{"formula": "Ge3 Ni3 Pt1 Si1", "sg": "Pm", "case": "biaxial ε∥ = +0.8%, (001) plane", "xc": "PET-OMat-S (machine-learned potential)", "volume [Å³ per atom]": 14.2}
{"formula": "W2Ti2SeTe7", "sg": "P3m1", "xc": "MACE-MPA-0 (machine-learned potential)", "remark": "doubtful: it includes the strain energy of another functional's geometry", "formation energy [eV per atom]": -0.40}
{"formula": "Zn3InAlO6", "sg": "R3m", "case": "+1.5% uniaxial strain along [11-20]", "xc": "DFT (PBE)", "lattice constant c [Å]": 41.74, "density [g/cm³]": 5.461, "mean distance to the nearest neighbour [Å]": 1.975, "shortest distance from In to its first shell of neighbours [Å]": 2.197, "longest distance from In to its first shell of neighbours [Å]": 2.217, "mean transverse strain [%]": -0.493}
{"formula": "cubic PbTiO3", "sg": "Pm-3m", "xc": "r2SCAN meta-GGA", "remark": "doubtful", "mean electron effective mass [electron masses]": 0.72}
{"formula": "Lu1 O3 Y1", "sg": "P-3m1", "xc": "mBJ", "hole mass (harmonic mean over directions) [m_e]": 1.171}
{"formula": "O6 Sn2 Ti1 Zr1", "sg": "Pmm2", "xc": "DFT (PBE)", "remark": "doubtful: it includes the strain energy of another functional's geometry", "formation energy [eV per atom]": -2.33}
{"formula": "In2PSb", "sg": "P3m1", "case": "P3m1 order with 38% unlike pairs", "xc": "PBE+D3(BJ)", "remark": "doubtful: it includes the strain energy of another functional's geometry", "formation energy [eV per atom]": -0.05}
{"formula": "Hf3ZrN4", "sg": "C2/m", "case": "C2/m order with 46% unlike pairs", "xc": "DFT-LDA", "remark": "doubtful: it includes the strain energy of another functional's geometry", "energy relative to the C2/m order with 42% unlike pairs [meV/atom]": 2.365}
{"formula": "Ir3 Pd1", "sg": "Pm-3m", "xc": "r2SCAN meta-GGA", "volume [Å³ per atom]": 14.3}
{"formula": "H1 Mn1 O2", "sg": "Cmcm", "xc": "LDA+U", "net magnetic moment [μB per atom]": 1.00}
{"formula": "Cl6 Rb2 W1 Zr1", "sg": "P-3m1", "xc": "HSE06@PBE", "calculated smallest direct gap [eV]": 0.969}
{"formula": "Mg5 O6 Zn1", "sg": "C2/m", "xc": "HSE06@PBE", "calculated smallest direct gap [eV]": 5.769}
{"formula": "tungsten telluride (WTe2)", "case": "2D sheet, +2% in-plane uniaxial strain perpendicular to the shortest lattice vector", "xc": "DFT (PBEsol)", "density of states within about 0.2 eV of the Fermi level [states/eV per atom]": 0.208, "energy relative to the unstrained cell [meV/atom]": 4.968, "uniaxial stress, positive in tension [N/m]": 2.050}
{"formula": "AlBN2", "sg": "Cm", "case": "-1% biaxial strain in the (001) plane", "xc": "HSE06@PBE", "calculated smallest direct gap [eV]": 4.062}
{"formula": "fluorite-type PtSn2", "xc": "DFT (PBEsol)", "density of states within about 0.2 eV of the Fermi level [states/eV per atom]": 0.359, "mean Fermi velocity [10⁵ m/s]": 8.685, "shear modulus (Hill average) [GPa]": 27.82, "Young's modulus (Hill average) [GPa]": 76.18, "elastic constant C11 [GPa]": 144.8, "elastic constant C12 [GPa]": 73.03}
{"formula": "Ag1 W1", "sg": "Pm-3m", "case": "2 GPa", "xc": "EAM (force field)", "volume [Å³ per atom]": 16.4}
{"formula": "Ge1 Pb1 Rh6", "sg": "P-6m2", "case": "biaxial ε∥ = +2.4%, (0001) plane", "xc": "DFT (PBE)", "density of states within about 0.2 eV of the Fermi level [states/eV per atom]": 0.918, "energy relative to the unstrained cell [meV/atom]": 15.20, "mean in-plane stress, positive in tension [GPa]": 6.155}
{"formula": "InAuS", "sg": "Cmme", "xc": "DFT (PBE)", "remark": "doubtful", "formation energy [eV per atom]": -0.08}
{"formula": "Na3BiO4", "sg": "I-42m", "xc": "DFT (PBE)", "lowest optical phonon at the zone centre (negative if imaginary) [cm⁻¹]": 135.3}
{"formula": "cubic LaTiO3", "sg": "Pm-3m", "case": "at 3 GPa", "xc": "DFT (PBEsol)", "lattice constant a [Å]": 3.889, "density [g/cm³]": 6.629, "mean distance to the nearest neighbour [Å]": 2.105, "mean distance from the Ti site to its 6 nearest neighbours [Å]": 1.944, "experiment": "LaTiO3 (Pm-3m) at ambient pressure: a = 3.92 Å (diffraction)"}
{"formula": "As1 Cd1 Li1 O4", "sg": "I-4", "xc": "DFT (PBEsol)", "remark": "doubtful: it includes the strain energy of another functional's geometry", "formation energy [eV per atom]": -1.47}
{"formula": "fluorite-type SiO2", "sg": "Fm-3m", "xc": "optB88-vdW", "remark": "doubtful: it includes the strain energy of another functional's geometry", "energy relative to the I4/mmm structure [meV/atom]": 1151}
{"formula": "Nb1 O4 V1", "sg": "Cmmm", "case": "+1.5% axial strain in the [001] direction", "xc": "MACE-MPA-0 (machine-learned potential)", "energy relative to the unstrained cell [meV/atom]": 2.028, "uniaxial stress, positive in tension [GPa]": 3.724}
{"formula": "L11 NiCu", "sg": "R-3m", "xc": "DFT (PBE)", "formation energy [eV per atom]": 0.01}
{"formula": "Co1 Mo2 Ni1 Si8", "sg": "P2/m", "case": "12 GPa", "xc": "DFT (PBE)", "density of states within about 0.4 eV of the Fermi level [states/eV per atom]": 0.304}
{"formula": "LaCu2", "sg": "P6/mmm", "xc": "DFT (PBE)", "lowest optical phonon at the zone centre (negative if imaginary) [cm⁻¹]": 111.5}
{"formula": "Ga1 In2 P3", "sg": "Cm", "case": "(001) in-plane biaxial strain of -1.5%, no out-of-plane cell relaxation", "xc": "PBE0@PBE", "calculated band gap [eV]": 2.45}
{"formula": "Au1 Fe3 Ni8", "sg": "Pmmm", "xc": "SevenNet-l3i5 (machine-learned potential)", "bulk modulus [GPa]": 191}
{"formula": "Mg1 Ni2 O4", "sg": "Fd-3m", "xc": "DFT-LDA", "remark": "doubtful: it includes the strain energy of another functional's geometry", "formation energy [eV per atom]": -1.57}
{"formula": "ordered In0.6Ga0.4P", "sg": "R3m", "case": "biaxial ε∥ = -1.5%, (0001) plane", "xc": "DFT-LDA", "calculated smallest direct gap [eV]": 0.567}
{"formula": "Sb2 Se1 Te2", "case": "2D sheet", "xc": "optB88-vdW", "remark": "doubtful", "electron affinity [eV]": 4.98}
{"formula": "C2 Ti3", "sg": "R3m", "xc": "DFT (PBE)", "density [g/cm³]": 4.566, "mean distance to the nearest neighbour [Å]": 2.097, "lattice constant a [Å]": 3.094, "lattice constant c [Å]": 22.06, "mean distance from the Ti site to its first shell of neighbours [Å]": 2.141}